crystal & space group & system & theory & remark & result & experiment \\
\hline
MoTiS$_3$Se & P3m1, trigonal & - & DFT-LDA & doubtful: it includes the strain energy of another functional's geometry & heat of formation -1.11 eV atom⁻¹ & - \\
Al$_4$P$_2$AsSb & P-42m, tetragonal & -3.6% uniaxial strain along [110], other dimensions held & GW (G0W0@PBE) & - & calculated band gap 0.82 eV & - \\
Hf2WTiO8 & Cmm2 & - & SCAN & doubtful: it includes the strain energy of another functional's geometry & heat of formation -3.23 eV atom⁻¹ & - \\
WC-type TaC & - & - & MACE-MPA-0 (machine-learned potential) & - & elastic stiffness coefficient c$_{44}$ 39.76 GPa; ν (Hill average) 0.366; speed of sound (longitudinal, polycrystalline) 5.513 km/s; isotropic aggregate V$_S$ 2.536 km/s; θ$_D$^el 375.7 K & TaC (Fm-3m): Poisson's ratio = 0.24 (experiment of Brown et al. 1966); TaC (phase not stated): Debye temperature = 489 K (powder, 7 to 273 K, bulk particles about 300 nm in size, X-ray diffraction) \\
NbVN & P3m1, trigonal & - & MACE-MPA-0 (machine-learned potential) & without LO-TO splitting & highest-frequency Γ mode without LO–TO splitting 494 1/cm & - \\
NiPd$_2$Ge$_2$Si & P-4m2, tetragonal & -2.4% biaxial strain in the (001) plane & DFT (PBE) & - & density of states within about 0.2 eV of the Fermi energy 0.283 states/eV per atom & - \\
Nb$_5$ZrCN$_5$ & P3m1, trigonal & +2% uniaxial strain along [11-20] & DFT (PBEsol) & - & calculated band gap 0.00 eV & - \\
MoW$_7$ & P-4m2, tetragonal & -0.8% uniaxial strain along [001] & EAM (force field) & - & mean atomic volume 16.5 Å³ per atom & - \\
Zn2InAl3O8 & Cm & - & DFT (PBEsol) & - & mean atomic volume 11.1 Å³ per atom & - \\
Pt$_6$CoMn & P4/mmm, tetragonal & - & DFT (PBEsol) & - & mean atomic volume 14.3 Å³ per atom & - \\
MoWO$_4$ & P-6m2, hexagonal & -1% biaxial strain in the (0001) plane & optB88-vdW & - & mean atomic volume 11.3 Å³ per atom & - \\
Ni$_2$Pt$_2$GeSi$_3$ & Pm, monoclinic & +1.5% uniaxial strain along [100] & DFT (PBE) & - & mean atomic volume 14.3 Å³ per atom & - \\
Zr$_3$Hf$_2$S$_{10}$ & I4/mmm, tetragonal & - & MACE-MPA-0 (machine-learned potential) & - & minimum optical phonon frequency ω$_{min}$ at the Γ point (imaginary modes negative) -69.93 1/cm & - \\
Nb$_4$TaN$_5$ & Amm2, orthorhombic & - & DFT-LDA & - & density of states within about 0.2 eV of the Fermi energy 0.114 states/eV per atom & - \\
Al$_4$NiCo$_3$ & Im-3m, cubic & - & DFT (PBE) & - & heat of formation -0.60 eV atom⁻¹ & - \\
CoZrGe$_2$Si$_2$ & C2, monoclinic & - & MACE-MPA-0 (machine-learned potential) & without LO-TO splitting & highest-frequency Γ mode without LO–TO splitting 331 1/cm & - \\
ZnMgTe$_2$ & R3m, rhombohedral & - & SevenNet-l3i5 (machine-learned potential) & - & mean atomic volume 32.1 Å³ per atom & - \\
Mg$_2$SiO$_4$ & Fd-3m, cubic & -2.4% uniaxial strain along [110] & PBEsol+D3(BJ) & - & mean atomic volume 9.2 Å³ per atom & unstrained Mg2SiO4 (Fd-3m): volume = 9.36 Å³/atom (diffraction) \\
Ga$_4$PAs$_3$ & Amm2, orthorhombic & -3% biaxial strain in the (001) plane & GFN1-xTB (tight binding) & - & minimum optical phonon frequency ω$_{min}$ at the Γ point (imaginary modes negative) 43.05 1/cm & - \\
cubic NbC & - & - & BLYP & - & density of states within about 0.2 eV of the Fermi energy 0.399 states/eV per atom; average Fermi velocity 7.530 10⁵ m/s; direction-averaged Drude plasma frequency 7.136 eV; orientationally averaged ρλ figure of merit 7.383 10⁻¹⁶ Ω m² & - \\
FeSi-type RuSi & P2$_1$3, cubic & -1.5% biaxial strain in the (001) plane & DFT (r2SCAN) & - & E$_{strained}$ − E$_{unstrained}$ 5.977 meV per atom; avg. in-plane stress (+ = tension) -5.006 GPa & - \\
Hg$_3$Cu & P6$_3$/mmc, hexagonal & - & DFT-LDA & - & density of states within about 0.2 eV of the Fermi energy 0.300 states/eV per atom & - \\
Sr$_2$BaO$_3$ & P-3m1, trigonal & -3% uniaxial strain along [0001], other dimensions held & rigid-ion Morse (force field) & without LO-TO splitting & highest-frequency Γ mode without LO–TO splitting 468 1/cm & - \\
AlInSb$_2$ & Pmn2$_1$, orthorhombic & - & SCAN & - & orientationally averaged effective hole mass (harmonic average) 0.114 m_0 & - \\